formula; space group; measured; theory; remark; computed band gap [eV]
Rb3Ce3ZrS8; R-3m, No. 166; -; HSE06 hybrid DFT; -; 2.48
SmYbS3; Cmcm, No. 63; -; HSE06 hybrid DFT; 4f levels left out; 1.62
Gd2Ti4O11; C2/c, No. 15; -; HSE06 hybrid DFT; -; 4.88
C15H13Cl2NOS; P-1, No. 2; -; r2SCAN+rVV10; -; 1.78
C15H9BrN2O3S; P-1, No. 2; -; HSE06 hybrid DFT; -; 2.93
Fr2AgIrF6; Fm-3m, No. 225; -; HSE06 hybrid DFT; -; 3.50
Al4Si2O8(OH)F3; Pc, No. 7; -; HSE06 hybrid DFT; -; 7.86
EuMnOTe2; C2/m; -; r2SCAN meta-GGA; -; 0.00
Ca2Sn2Se5; Cmc21; -; HSE06 hybrid DFT; -; 0.43
MgF2; Pbcn; MgF2 (P42/mnm): band gap 12.4 eV (reflectance); GW (G0W0 from r2SCAN); -; 12.79
Sr3Ge2As4; P2_1/c, No. 14; -; HSE06 hybrid DFT; -; 1.36
BiAlGeO5; Pbam, No. 55; -; r2SCAN meta-GGA; -; 2.62